Ba₂ZrTiO₆ in P4/mmm, ε_[001] = -1%, uniaxial by r2SCAN => volume 13.7 Å³ per atom
Al₃PAs₂ in P3m1, uniaxially strained by -3% along [112̄0], zero transverse strain by MACE-MPA-0 (machine-learned potential) => E_strained − E_unstrained 9.464 meV/atom, applied uniaxial stress (σ > 0 for tension) -4.546 GPa
Sn₂SiGeO₈ in Pmmm, biaxially strained by +0.5% in the (001) plane by PBEsol => orientationally averaged effective hole mass (harmonic average) 1.671 m_e, E_strained − E_unstrained 0.875 meV/atom, mean in-plane normal stress in the tension-positive convention 2.923 GPa
Rh in Fm3̄m, at p = 5 GPa by PBE => volume 13.8 Å³ per atom; vs experiment: Rh (Fm-3m) at ambient pressure: volume 13.75 Å³/atom (diffraction)